Formula  Space group  Case  Functional  Result  observed
NaGeTaO5  C2/c  -  r2SCAN+rVV10  ρ<sub>calc</sub> 5.86 g/cm^3; decomposition energy ΔE<sub>d</sub> (compound minus competing phases) 11 meV per atom; cohesive energy 6.01 eV/atom  -
SrY<sub>2</sub>O<sub>4</sub>  Pnma  -  Boltzmann equation in r2SCAN  off-diagonal share of the lattice thermal conductivity at 300 K from r2SCAN Boltzmann transport 10.63 %; anisotropy factor κ<sub>lat</sub>(max)/κ<sub>lat</sub>(min) at T = 300 K from the BTE with the r2SCAN meta-GGA 2.45; 300 K lattice thermal conductivity (LTC) in the lowest-κ direction from r2SCAN Boltzmann transport calculations 2.93 W m⁻¹ K⁻¹; mean fractional phonon linewidth ⟨Γ/ω⟩ at T = 300 K from r²SCAN 2.4 %; r²SCAN-calculated mean κ<sub>ph</sub> at 300 K 4.41 W m⁻¹ K⁻¹  thermal conductivity = 7.6 W/(m K) (polycrystal, 99% dense, 300 K, laser flash with DSC heat capacity)
MgHf<sub>2</sub>CoNi<sub>2</sub>Sb<sub>3</sub>  Pnma  -  r2SCAN  average volume per atom 17.9 A^3/atom  -
MnCoNi2  P4/mmm  -  r2SCAN  shear modulus μ 82 GPa; E 213 GPa  -
WBO<sub>3</sub>  C2/c  -  r2SCAN+U  ρ<sub>calc</sub> 8.88 g/cm^3; decomposition energy ΔE<sub>d</sub> (compound minus competing phases) 117 meV per atom  -
MnCoRuSb  F-43m  -  r2SCAN  shear modulus μ 76 GPa; E 200 GPa  -
TaSe3  P21/m  wavelength: 633, thickness: 10  r2SCAN, from the optical spectrum  intraband plasma frequency 2.04 eV  -
Nb<sub>2</sub>CH<sub>2</sub>  Fdd2  -  r2SCAN  ρ<sub>calc</sub> 7.13 g/cm^3; decomposition energy ΔE<sub>d</sub> (compound minus competing phases) 129 meV per atom; cohesive energy 5.37 eV/atom; electronic density of states at the Fermi level N(E<sub>F</sub>) 0.19 per eV per atom  -
BeGa2O4  Pnma  -  HSE06  computed bandgap 5.39 eV  -
CsKNaAlH<sub>2</sub>F<sub>4</sub>  I-4m2  -  r2SCAN+rVV10  ρ<sub>calc</sub> 3.46 g/cm^3; decomposition energy ΔE<sub>d</sub> (compound minus competing phases) 46 meV per atom; cohesive energy 3.90 eV/atom  -
Ca<sub>4</sub>MgNi<sub>3</sub>H<sub>12</sub>  Im-3m  -  r2SCAN, for the best-conducting or the mean polarisation  energy of the first plasmon for the polarisation of highest conductivity or averaged over polarisations 1.22 eV  -
calcite-type InBO<sub>3</sub>  R-3c  -  r2SCAN+rVV10  shear modulus μ 78 GPa; E 205 GPa  -
IrTeSe  Pnma  temperature: 300  r2SCAN  r2SCAN BTE lattice thermal conductivity along c at 300 K 10.61 W m⁻¹ K⁻¹  -
Nb3Mo2ReAl2  C2  -  r2SCAN  formation energy -0.31 eV/atom  -
YNiBe2  R-3m  spin-orbit: if heavy  r2SCAN  ω<sub>ln</sub> 19.3 meV; clean-limit London penetration depth (r2SCAN, with any spin-orbit correction) 70 nm; intrinsic coherence length ξ<sub>0</sub> (r²SCAN, SOC-corrected where applicable) 249 nm; relative width of the superconducting gap distribution on the Fermi surface in r2SCAN, with any spin-orbit coupling correction 23 %; product λ⟨ω²⟩ of EPC constant and mean square phonon frequency in r2SCAN, with any SOC correction 403 meV²  -
Ti<sub>3</sub>Al<sub>2</sub>O  P4<sub>1</sub>32  -  r2SCAN  bulk modulus 158 GPa  -
Pb<sub>2</sub>ThS<sub>4</sub>  I-42d  wavelength: 193  HSE06 with independent particles, at long wavelengths  static refractive index (HSE06, independent-particle approximation) 3.07; long-wavelength birefringence in the independent-particle approximation with HSE06 bands 0.060  -
GeSbTe<sub>3</sub>  C2/m  -  HSE06+D3  total magnetic moment per atom 0.00 μB/atom  -
Y<sub>2</sub>Ir<sub>3</sub>Ge<sub>5</sub>  P4mm  -  Meep, on r2SCAN  contrast of the reticle's dense line/space pattern 94.2 %; mask's best-focus shift between two pitches 6.7 nm  -
ZrCl<sub>2</sub>  P6<sub>3</sub>/mmc  -  r2SCAN+rVV10  formation energy -2.04 eV/atom  ZrCl2 (phase not stated): formation enthalpy = -502 kJ/mol (298.15 K)
NbV3O10  I4/mmm  (110) surface  r2SCAN+rVV10  surface energy 0.62 J m⁻²  -
AlHf7N8  P3m1  compare: mixture  PBEsol  GGA-PBEsol atomic volume 11.39 A^3/atom; PBEsol formation enthalpy ΔH<sub>f</sub> at 0 K -1.740 eV/atom  -
Zn<sub>2</sub>BeTe<sub>3</sub>  Imm2  -  Meep, on r2SCAN with the gap of HSE06  efficiency η of a metalens zone (λ = 633 nm) 80 %  -
LiAl2AsSe2  I-4m2  -  TASK  computed difference between the minimum direct gap and the fundamental gap with the TASK functional 0.08 eV  -
GeSi  R-3m  -  r2SCAN  κ<sub>lat</sub> along the a axis at 300 K from the phonon Boltzmann equation in r2SCAN 71.29 W m⁻¹ K⁻¹; r2SCAN lattice thermal conductivity κ<sub>L</sub> in the b direction at 300 K from the phonon Boltzmann equation 71.29 W m⁻¹ K⁻¹; r2SCAN BTE lattice thermal conductivity along c at 300 K 55.41 W m⁻¹ K⁻¹; r2SCAN BTE mean free path Λ<sub>50</sub> at 50% thermal conductivity accumulation at 300 K 228.1 nm; mean κ<sub>lat</sub> at 300 K with no phonon–isotope scattering (r2SCAN phonon BTE) 75.66 W m⁻¹ K⁻¹; 4ph scattering rate Γ<sub>4ph</sub> normalised by the total rate for heat-carrying modes at 300 K (BTE with r2SCAN force constants) 7.5 %  -
In<sub>2</sub>GaO<sub>4</sub>  Fd-3m  -  r2SCAN  absolute reflectance anisotropy between polarizations at 633 nm 0 points; average interband ε<sub>2</sub> from 800 to 2500 nm 1.3; mean absorption cross section per unit volume of a small sphere in water at wavelengths from 700 to 1350 nm 38.7 μm² per μm³; mean absorption cross section per unit volume of a small sphere in water at wavelengths from 400 to 700 nm 13.8 μm² per μm³  -
(100) LaAlN<sub>2</sub> surface  Pna2<sub>1</sub>  -  r2SCAN  surface energy 1.20 J m⁻²  -
TlLaSe<sub>2</sub>  R-3m  -  HSE06  computed minimum direct energy gap 2.68 eV  -
YBiTe  P4/nmm  -  r2SCAN+rVV10  average volume per atom 29.5 A^3/atom  -
ThRuAsO  P4/nmm  (114) surface  r2SCAN  surface energy 1.29 J m⁻²  -
Ba<sub>3</sub>SrO<sub>4</sub>  Pm-3m  -  HSE06  average volume per atom 20.2 A^3/atom  -
Zr<sub>3</sub>ON  R-3  -  r2SCAN  formation energy -1.95 eV/atom  -